Relaxed structures from a DFT study of Sr on Si's site in GeSi (F-43m)

They can include metastable forms and reference structures, such as a clean host or a free molecule. Learned potentials proposed many of the starting structures, and made any amorphous part.

A periodic cell (Ge27Si26Sr, charge -2), relaxed in r2SCAN:
54
Lattice="-8.3202 0 8.3202 0 8.3202 8.3202 -8.3202 8.3202 0" pbc="T T T"
Ge -2.845 5.549 2.759
Ge -0.7 3.4 3.503
Si -6.874 6.951 4.072
Si -9.681 9.547 4.119
Si -4.131 4.092 4.185
Ge -5.558 5.548 5.469
Ge -8.286 8.22 5.525
Ge -2.77 8.294 5.546
Ge -11.108 10.893 5.533
Ge -5.519 11.009 5.527
Ge -8.309 13.866 5.624
Si -6.957 4.178 6.849
Si -9.712 6.887 6.926
Si -4.144 6.88 6.916
Si -6.946 9.66 6.919
Si -9.757 12.408 6.88
Si -12.523 9.543 6.957
Ge -4.81 3.409 7.607
Ge -8.328 5.501 8.309
Ge -5.533 8.273 8.301
Ge -2.744 11.004 8.3
Ge -8.339 11.057 8.299
Ge -5.551 13.834 8.325
Ge -11.014 13.87 8.327
Ge -11.113 8.219 8.354
Ge -16.436 8.439 8.52
Si -9.613 15.274 9.642
Si -9.785 4.177 9.68
Si -6.931 6.899 9.706
Si -9.718 9.659 9.693
Si -4.146 9.653 9.716
Sr -15.237 10.917 9.712
Si -6.937 12.431 9.7
Si -12.389 12.514 9.749
Si -12.566 6.95 9.766
Ge -14.054 8.431 10.903
Ge -8.334 8.273 11.104
Ge -11.108 11.011 11.118
Ge -5.538 11.049 11.098
Ge -13.847 13.836 11.111
Ge -8.313 13.835 11.086
Ge -11.072 16.527 11.051
Si -12.529 9.557 12.427
Si -9.718 6.88 12.494
Si -6.919 9.653 12.49
Si -9.682 12.418 12.469
Si -12.462 15.203 12.495
Si -15.209 12.513 12.569
Ge -8.336 11.003 13.893
Ge -11.086 13.782 13.872
Ge -13.907 16.525 13.884
Si -9.647 9.551 15.311
Si -12.49 12.417 15.274
Si -15.314 15.271 15.343

A periodic cell (Ge27Si26Sr, charge -1, atomic moments summing to 0.5 μB), relaxed in r2SCAN:
54
Lattice="-8.3202 0 8.3202 0 8.3202 8.3202 -8.3202 8.3202 0" pbc="T T T"
Ge -2.844 5.584 2.762
Ge -0.592 3.227 3.377
Si -6.891 6.97 4.064
Si -4.154 4.134 4.165
Si -9.725 9.542 4.175
Ge -5.558 5.592 5.466
Ge -8.285 8.227 5.549
Ge -5.526 11.009 5.532
Ge -11.108 11.005 5.552
Ge -8.312 13.904 5.621
Si -6.936 4.188 6.825
Si -9.706 6.869 6.934
Si -4.141 6.909 6.912
Si -12.483 9.536 6.932
Si -6.943 9.667 6.932
Si -9.724 12.453 6.92
Ge -4.881 3.295 7.667
Ge -8.313 5.484 8.326
Ge -5.537 8.276 8.309
Ge -2.753 11.008 8.303
Ge -8.328 11.063 8.312
Ge -5.546 13.838 8.32
Ge -11.012 13.917 8.33
Ge -11.089 8.224 8.357
Ge -16.439 8.442 8.514
Si -9.808 4.181 9.7
Si -6.933 6.902 9.708
Si -9.708 9.667 9.697
Si -4.157 9.664 9.716
Sr -15.218 10.9 9.681
Si -6.934 12.448 9.704
Si -12.369 12.518 9.719
Si -9.608 15.293 9.664
Si -12.57 6.962 9.752
Ge -14.056 8.436 10.898
Ge -8.329 8.277 11.104
Ge -11.106 11.014 11.112
Ge -5.543 11.058 11.096
Ge -13.873 13.808 11.092
Ge -8.317 13.841 11.092
Ge -11.096 16.542 11.057
Si -12.54 9.571 12.415
Si -9.724 6.907 12.498
Si -6.921 9.664 12.484
Si -9.688 12.425 12.47
Si -12.478 15.187 12.482
Si -15.244 12.506 12.589
Ge -11.094 8.326 13.865
Ge -8.333 11.009 13.886
Ge -11.091 13.785 13.868
Ge -13.905 16.537 13.866
Si -9.641 9.567 15.316
Si -12.489 12.422 15.268
Si -15.299 15.281 15.346
